Computed values

Ca<sub>5</sub>VP<sub>4</sub> (space group P2<sub>1</sub>/m, #11)
functional: r2SCAN meta-GGA
cell volume per atom: 23.1 Å³/atom

BPN2 (space group Pmn21)
functional: HSE06 hybrid DFT
calculated electronic band gap: 2.48 eV

Y<sub>2</sub>Te<sub>2</sub>S (space group Pmmn, #59)
functional: r²SCAN+rVV10
formation energy: -1.91 eV/atom

CuZn<sub>2</sub>O<sub>3</sub> (space group P4<sub>2</sub>/mmc, #131)
functional: PET-OMat, harmonic, on a structure that the potential relaxed and DFT didn't
frequency of the softest zone-centre optic mode with a machine-learning interatomic potential (negative when imaginary): 37 cm^-1
maximum phonon frequency at Γ from a machine-learned interatomic potential (no NAC): 554 cm^-1
lowest vibrational wavenumber among modes that double the unit cell (machine-learned force field, negative when imaginary): 16 cm^-1
largest imaginary phonon frequency from a machine-learning potential (given as negative, 0 if none): 0 cm^-1
MLIP maximum phonon frequency: 554 cm^-1
average phonon frequency from a machine-learning interatomic potential: 295 cm^-1

hexagonal Ni<sub>2</sub>P
functional: r2SCAN meta-GGA
shear modulus G: 44 GPa
elastic modulus: 122 GPa

high-cristobalite AlPO<sub>4</sub>
functional: DD-r²SCANH
calculated electronic band gap: 10.57 eV
expt.: AlPO4 (phase not stated): optical gap 8.1 eV

TiTaN3 (space group C2/m)
functional: r2SCAN meta-GGA
formation energy: -1.44 eV/atom

TiNi<sub>4</sub>P<sub>2</sub> (110) (space group P4<sub>2</sub>/mnm, #136)
functional: r2SCAN meta-GGA
workfunction: 4.99 eV

Sr2FeWO6 (space group P21/c)
functional: r²SCAN+U
cell volume per atom: 12.7 Å³/atom
expt.: volume 12.57 Å³/atom (diffraction)

PtMoO<sub>5</sub> (space group P-1, #2)
functional: r²SCAN+rVV10
magnetic moment: 0.00 μ_B/atom

WSe<sub>3</sub> (space group P2<sub>1</sub>/m, #11)
functional: r²SCAN+rVV10
cell volume per atom: 22.5 Å³/atom

Pt<sub>2</sub>WO<sub>5</sub> (space group Pm, #6)
functional: r2SCAN meta-GGA
density: 9.74 g cm⁻³
energy relative to the most stable decomposition products: 78 meV atom⁻¹
energy of cohesion: 5.52 eV/atom
density of states at the Fermi energy: 0.22 per eV per atom